Calculations on CdO (Fm-3m) with DFT (PBE) yield a lattice parameter along the a axis of 4.762 angstrom, a ρ of 7.901 g/cm3 and an average nearest-neighbor distance of 2.381 angstrom. Experimentally, it has a = 4.695 Å (cubic) and a density of 8.1 g/cm³ (298 K).

Calculations on Nb$_{2}$O$_{5}$ (niobium(V) oxide) (Pmm2, no. 25) with DFT (PBEsol) yield a lattice parameter along the a axis of 3.808 angstrom, a lattice constant b of 7.314 angstrom, a unit-cell edge length c of 6.184 angstrom, a ρ of 5.125 g/cm3 and an average nearest-neighbor distance of 1.917 angstrom. Experimentally, Nb2O5 (phase not stated) has a density of 4.47 g/cm³ (theoretical (fully dense)).

With DFT (PBEsol), we obtain for HgK$_{4}$As$_{2}$ (R$\bar{3}$m, no. 166) a lattice parameter along the a axis of 5.713 angstrom, a unit-cell edge length c of 27.71 angstrom, a ρ of 3.223 g/cm3 and an average nearest-neighbor distance of 2.980 angstrom. As measured, it has a = 5.763, c = 27.696 Å (diffraction).

Calculations on GeSiN2O (Cc) with DFT (PBE) yield a lattice parameter along the a axis of 9.211 angstrom, a lattice constant b of 5.688 angstrom, a unit-cell edge length c of 5.030 angstrom, a ρ of 3.648 g/cm3, an average nearest-neighbor distance of 1.707 angstrom and a β (conventional cell) of 90.71 degrees.

With DFT (r2SCAN), we obtain for PbGe$_{4}$Se$_{3}$Te$_{2}$ (R3m, no. 160) (biaxial ε$_{∥}$ = -1.2%, (0001) plane) a lattice parameter along the a axis of 4.058 angstrom, a unit-cell edge length c of 55.45 angstrom, a ρ of 6.235 g/cm3, an average nearest-neighbor distance of 2.751 angstrom, a shortest Ge–X distance (X in the first shell) of 2.663 angstrom and a maximum distance from Ge to its first-shell neighbors of 3.239 angstrom.

With DFT (PBEsol), we obtain for Ta2Nb2V2C5N (Pm) a lattice parameter along the a axis of 5.036 angstrom, a lattice constant b of 5.830 angstrom, a unit-cell edge length c of 5.043 angstrom, a ρ of 9.199 g/cm3, an average nearest-neighbor distance of 2.078 angstrom and a β (conventional cell) of 118.1 degrees.

Calculations on AlMnGd$_{2}$O$_{6}$ (R$\bar{3}$, no. 148) with DFT (PBE) yield a lattice parameter along the a axis of 5.454 angstrom, a unit-cell edge length c of 12.98 angstrom, a ρ of 7.337 g/cm3, an average nearest-neighbor distance of 1.997 angstrom, a shortest Al–X distance (X in the first shell) of 1.914 angstrom and a maximum distance from Al to its first-shell neighbors of 1.914 angstrom.

Calculations on TiWO$_{4}$ (Cmmm, no. 65) (biaxial ε$_{∥}$ = -0.5%, (100) plane) with DFT (PBEsol) yield a lattice parameter along the a axis of 6.634 angstrom, a lattice constant b of 6.817 angstrom, a unit-cell edge length c of 2.821 angstrom, a ρ of 7.699 g/cm3, an average nearest-neighbor distance of 1.963 angstrom and a shortest O–X distance (X in the first shell) of 1.952 angstrom.

With DFT (PBEsol), we obtain for ZnIn2SiO6 (P4/mmm) a lattice parameter along the a axis of 3.667 angstrom, a unit-cell edge length c of 7.593 angstrom, a ρ of 6.814 g/cm3 and an average nearest-neighbor distance of 1.946 angstrom.

With DFT (PBEsol), we obtain for Pb2ZrSnO6 (Pmm2) a lattice parameter along the a axis of 4.105 angstrom, a lattice constant b of 8.166 angstrom, a unit-cell edge length c of 4.189 angstrom, a ρ of 8.518 g/cm3 and an average nearest-neighbor distance of 2.126 angstrom.

Calculations on BaTiO$_{3}$ (BTO) (P6$_{3}$/mmc, no. 194) with DFT (PBEsol) yield a lattice parameter along the a axis of 5.755 angstrom, a unit-cell edge length c of 5.036 angstrom, a ρ of 5.361 g/cm3 and an average nearest-neighbor distance of 2.147 angstrom. In experiments on BaTiO3 (P4mm), the density is 5.9 g/cm³.

Calculations on CrVSe2Te2 (P-6m2) (+1.5% biaxial strain in the (0001) plane) with rev-vdW-DF2 yield a lattice parameter along the a axis of 3.412 angstrom, a unit-cell edge length c of 13.13 angstrom, a ρ of 6.475 g/cm3, an average nearest-neighbor distance of 2.584 angstrom, a shortest Se–X distance (X in the first shell) of 2.495 angstrom and a maximum distance from Se to its first-shell neighbors of 2.495 angstrom.

With PBE+U, we obtain for NiCo$_{3}$Mn$_{2}$O$_{6}$ (C2/m, no. 12) a lattice parameter along the a axis of 5.491 angstrom, a lattice constant b of 9.045 angstrom, a unit-cell edge length c of 5.977 angstrom and a β (conventional cell) of 105.4 degrees.

With DFT (PBEsol), we obtain for ordered CaMg$_{1.75}$Zn$_{0.25}$ (Amm2, no. 38) a lattice parameter along the a axis of 9.710 angstrom, a lattice constant b of 6.157 angstrom, a unit-cell edge length c of 10.59 angstrom, a ρ of 2.077 g/cm3, an average nearest-neighbor distance of 3.134 angstrom and a shortest Zn–X distance (X in the first shell) of 2.916 angstrom.

Calculations on Sn$_{2}$MoS$_{6}$ (R$\bar{3}$, no. 148) (-1.5% uniaxial deformation along [0001]) with rev-vdW-DF2 yield a lattice parameter along the a axis of 6.410 angstrom, a unit-cell edge length c of 16.26 angstrom, a ρ of 4.525 g/cm3, an average nearest-neighbor distance of 2.467 angstrom, a shortest Sn–X distance (X in the first shell) of 2.625 angstrom and a maximum distance from Sn to its first-shell neighbors of 2.625 angstrom.

Calculations on 1T-iridium ditelluride (biaxial ε$_{∥}$ = -0.75%, (11$\bar{2}$0) plane) with r2SCAN+D3(BJ) yield a lattice parameter along the a axis of 3.922 angstrom, a unit-cell edge length c of 5.368 angstrom, a ρ of 10.32 g/cm3, an average nearest-neighbor distance of 2.650 angstrom, a shortest Te–X distance (X in the first shell) of 2.650 angstrom and a maximum distance from Te to its first-shell neighbors of 2.652 angstrom. Experiment gives unstrained IrTe2 (CdI2 type, P-3m1) a = 3.93 Å. Experiment gives unstrained IrTe2 (P-3m1) a density of 10.3 g/cm³ (X-ray density).

With DFT (PBEsol), we obtain for ordered Sn$_{0.375}$Si$_{0.625}$ (Cmm2, no. 35) (-2% uniaxial deformation along [100]) a lattice parameter along the a axis of 8.022 angstrom, a lattice constant b of 8.286 angstrom, a unit-cell edge length c of 5.925 angstrom, a ρ of 4.187 g/cm3, an average nearest-neighbor distance of 2.461 angstrom and a shortest Si–X distance (X in the first shell) of 2.393 angstrom.

Calculations on Li$_{2}$MnF$_{6}$ (lithium hexafluoromanganate(IV)) (P4$_{2}$/mnm, no. 136) with DFT (PBE) yield a lattice parameter along the a axis of 4.657 angstrom, a unit-cell edge length c of 8.926 angstrom, a ρ of 3.136 g/cm3 and an average nearest-neighbor distance of 1.881 angstrom.

Calculations on ordered Ba$_{0.5}$Sr$_{0.5}$TiO$_{3}$ (Fm$\bar{3}$m, no. 225) with DFT (PBE) yield a lattice parameter along the a axis of 7.979 angstrom, a ρ of 5.449 g/cm3 and an average nearest-neighbor distance of 2.160 angstrom.

With DFT (PBEsol), we obtain for Sn$_{3}$Sr$_{2}$BaO$_{9}$ (P4/mmm, no. 123) (biaxial ε$_{∥}$ = +1.6%, (001) plane) a lattice parameter along the a axis of 4.150 angstrom, a unit-cell edge length c of 12.15 angstrom, a ρ of 6.451 g/cm3, an average nearest-neighbor distance of 2.216 angstrom, a shortest Sr–X distance (X in the first shell) of 2.873 angstrom and a maximum distance from Sr to its first-shell neighbors of 2.934 angstrom.

With DFT (PBEsol), we obtain for NbSi$_{5}$C$_{6}$ (P3m1, no. 156) (biaxial ε$_{∥}$ = +0.8%, (0001) plane) a lattice parameter along the a axis of 3.141 angstrom, a unit-cell edge length c of 15.61 angstrom, a ρ of 3.803 g/cm3, an average nearest-neighbor distance of 1.915 angstrom, a shortest Si–X distance (X in the first shell) of 1.893 angstrom and a maximum distance from Si to its first-shell neighbors of 1.922 angstrom.

Calculations on Mo3ReS6Se2 (Cm) with PBE+D3(BJ) yield a lattice parameter along the a axis of 25.06 angstrom, a lattice constant b of 3.159 angstrom, a unit-cell edge length c of 5.511 angstrom, a ρ of 6.425 g/cm3, an average nearest-neighbor distance of 2.413 angstrom and a β (conventional cell) of 102.4 degrees.

Calculations on FeAuOTe (Cmme, no. 67) (biaxial ε$_{∥}$ = -2.25%, (001) plane) with DFT (PBE) yield a lattice parameter along the a axis of 5.456 angstrom, a lattice constant b of 5.542 angstrom, a unit-cell edge length c of 9.903 angstrom, a ρ of 8.793 g/cm3, an average nearest-neighbor distance of 2.403 angstrom and a shortest Te–X distance (X in the first shell) of 2.897 angstrom.

Calculations on VNb$_{2}$Ti$_{2}$N$_{5}$ (I4mm, no. 107) with DFT (PBEsol) yield a lattice parameter along the a axis of 3.014 angstrom, a unit-cell edge length c of 21.35 angstrom, a ρ of 6.894 g/cm3 and an average nearest-neighbor distance of 2.088 angstrom.